body-centered cubic Na / r²SCAN+D3(BJ) / volume: 37.1 Å³ per atom [experiment: volume 37.71 Å³/atom (5 K, diffraction)]
trigonal MoSe2Te2W [#156] / DFT (LDA) / volume: 21.8 Å³ per atom
trigonal Al4BN6Sc [#156] / PET-OMat-S (machine-learned potential) (remark: without LO-TO splitting) / top optical phonon: 1107 cm⁻¹
wurtzite AlN [P63mc] / HSE06+D3(BJ) / computed smallest direct gap: 5.536 eV [experiment: band gap 6.0 eV (wurtzite, 300 K)]
TiMoSi4 [F222] / rev-vdW-DF2 (remark: doubtful: it includes the strain energy of another functional's geometry) / energy of formation: -0.46 eV per atom
monoclinic Al4AsSb3 [#8], +0.75% biaxial strain in the (010) plane / DFT (PBEsol) / longest distance from Al to its first shell of neighbours: 2.712 Å / strain normal to the (010) plane: -0.474 %
cubic CMo [#216] / DFT (PBEsol) / computed band gap: 0.00 eV [experiment: CMo (NaCl type, Fm-3m): band gap 0 eV (a metal, no gap)]
PtPdGe [I-4m2] / PET-OMat-S (machine-learned potential) (remark: without LO-TO splitting) / top optical phonon: 215 cm⁻¹
α-O3Ti2, +1.5% uniaxial strain along [0001] / DFT (LDA) (remark: doubtful) / density of states within about 0.2 eV of the Fermi level: 0.452 states/eV per atom
GeSiC2 [P-6m2], +1.5% biaxial strain in the (0001) plane, other dimensions held / r²SCAN+rVV10 / energy relative to the unstrained cell: 13.56 meV/atom / mean in-plane stress, positive in tension: 9.322 GPa
Rb2MoO4 [Fd-3m] / DFT (r2SCAN) / hole mass (harmonic mean over directions): 3.038 m_e
monoclinic Cu7InO4 [#12], +2.25% biaxial strain in the (001) plane / PBE+U / computed smallest direct gap: 0.816 eV
CdZnSi2O6 [R3], +3% uniaxial strain along [1-100] / AM05 / computed band gap: 2.97 eV
Sr2NbZrO6 [P4/mmm], at 15 GPa / DFT (PBEsol) / lattice constant a: 3.968 Å / lattice constant c: 7.952 Å / density: 6.040 g/cm³ / mean distance to the nearest neighbour: 2.139 Å / shortest distance from O to its first shell of neighbours: 1.952 Å / longest distance from O to its first shell of neighbours: 2.024 Å
rhombohedral As6Ga7P [#146] / DFT (PBEsol) (remark: without LO-TO splitting) / top optical phonon: 348 cm⁻¹
orthorhombic HfO4W [#65], -1% uniaxial strain along [001] / DFT (PBE) / volume: 12.1 Å³ per atom
cubic O3W, -1% uniaxial strain along [110] / vdW-DF-C09 / hole mass (harmonic mean over directions): 1.621 m_e / energy relative to the unstrained cell: 0.954 meV/atom / uniaxial stress, positive in tension: -2.250 GPa
trigonal AlB3N4 [#156], -2% biaxial strain in the (11-20) plane / hybrid DFT (HSE06) / computed band gap: 4.88 eV
monoclinic GaN6Sc5 [#12], on the lattice of Sc5InN6 / DFT (PBEsol) / computed band gap: 0.22 eV
ilmenite-type MnNiO3 [#148], +3% uniaxial strain along [1-100] / PET-OMat-S (machine-learned potential) (remark: not the ground state) / volume: 10.0 Å³ per atom
WC-type HfN / DFT (PBE) (remark: doubtful) / energy of formation: -1.29 eV per atom [experiment: HfN (B1, Fm-3m): formation enthalpy -88.2 kcal/mol (298 K)]
tetragonal NbP [#109], -0.8% biaxial strain in the (001) plane / DFT (PBEsol) / lowest optical phonon at the zone centre (negative if imaginary): 187.2 cm⁻¹
rhombohedral Ge2SSe [#166] / DFT (PBE) / volume: 21.3 Å³ per atom
InGa2PAs2 [P3m1], -3.6% uniaxial strain along [1-100] / DFT (PBE) / lattice constant a: 4.010 Å / lattice constant c: 10.18 Å / density: 4.979 g/cm³ / mean distance to the nearest neighbour: 2.455 Å / shortest distance from P to its first shell of neighbours: 2.390 Å / longest distance from P to its first shell of neighbours: 2.471 Å
GaNbO4 [P21/c] / MACE-MPA-0 (machine-learned potential) / lowest optical phonon at the zone centre (negative if imaginary): -178.6 cm⁻¹
AuAlI4 [R-3m], at 1 GPa / PBE+D3(BJ) / change in volume: -3.458 %
ScInAlN3 [Cm] / r²SCAN+rVV10 / mean electron mass: 0.51 electron masses
Fe3Sn [Fm-3m] / DFT (PBEsol) / bulk modulus: 169 GPa
Ta2NbCo9 [P4/mmm], at 10 GPa / DFT (PBEsol) / density of states within about 0.4 eV of the Fermi level: 0.992 states/eV per atom
rhombohedral Mo2S3Se [#160], -1% biaxial strain in the (0001) plane / PBE+D3(BJ) / computed smallest direct gap: 1.452 eV
rhombohedral HgNa4P2 [#166] / DFT (r2SCAN) / hole mass (harmonic mean over directions): 0.816 m_e
rhombohedral AlInMgO4 [#160], +0.5% uniaxial strain along [0001] / DFT (PBEsol) / mean transverse strain: -0.147 %